Task: estimate the DFT-PBEsol result for Hf8Rh2AgAu [I4/mmm] (-3% biaxial strain in the (110) plane) (remark: without LO-TO splitting).
Answer: top optical phonon 185 cm-1

Q: What does PET-OMat-S+D3(BJ) (machine-learned potential) give for In3GaTeSeS2 [Cm, no. 8]?
A: The volume is 28.4 Å³/atom.

Task: estimate the DFT-PBEsol result for LiBeBi [P63mc, no. 186].
Answer: hole mass (harmonic mean over directions) 0.147 m_e, shear modulus (Hill average) 39.83 GPa, Young's modulus (Hill average) 94.90 GPa, elastic constant C11 110.7 GPa and elastic constant C12 30.36 GPa

Q: What does PET-OMat-S (machine-learned potential) give for Ti2Pd2GeSi [R3m, no. 160]?
A: The energy of formation is -0.63 eV/atom.

Q: What does hybrid DFT (HSE06) give for SrRu2O6 [P-31m] (+1.5% shear strain between [1-100] and [0001]) (remark: doubtful: the cell isn't fully relaxed)?
A: The energy relative to the unstrained cell is 0.252 meV/atom and the shear stress is 0.282 GPa.

Q: What does DFT-PBEsol give for Fe6InSi [P4/mmm, no. 123]?
A: The density of states within about 0.2 eV of the Fermi level is 0.758 states/eV per atom, the spin polarisation near the Fermi level is -24.69 %, the shear modulus (Hill average) is 67.78 GPa, the Young's modulus (Hill average) is 182.4 GPa, the elastic constant C11 is 345.2 GPa and the elastic constant C12 is 77.69 GPa.

Q: What does r2SCAN+D3(BJ) give for ilmenite-type zinc metasilicate [R-3, no. 148] (pressure: 5 GPa)?
A: The volume is 8.7 Å³/atom.
As measured, ZnSiO3 (C2/c) at ambient pressure has a volume of 11.05 Å³/atom (diffraction).

Q: What does PBEsol+DMFT give for BaPd4O8 [R-3m] (remark: doubtful: differences from other cells or methods may come from unequal k-meshes, smearings or other settings)?
A: The largest lasting moment of a d shell in the paramagnet is 1.429 μB and the largest instantaneous moment of a d shell is 1.576 μB.

Task: estimate the DFT (r2SCAN) result for Y3Ni2CuAl3 [P-62m, no. 189].
Answer: phonon-limited resistivity at 300 K 29.7 μΩ cm

Q: What does DFT (r2SCAN) give for MgZnHfTiN4 [P2/m, no. 10] (+1.2% equibiaxial strain in (001))?
A: The longest distance from Hf to its first shell of neighbours is 2.181 Å and the strain normal to the (001) plane is -0.534 %.

Task: estimate the DFT-PBEsol result for YPd [Cmcm] (+2.4% uniaxial strain along [010]).
Answer: volume 21.7 Å³/atom

Q: What does SevenNet-l3i5 (machine-learned potential) give for AuMnS2 [R-3m, no. 166] (remark: without LO-TO splitting)?
A: The top optical phonon is 439 cm-1.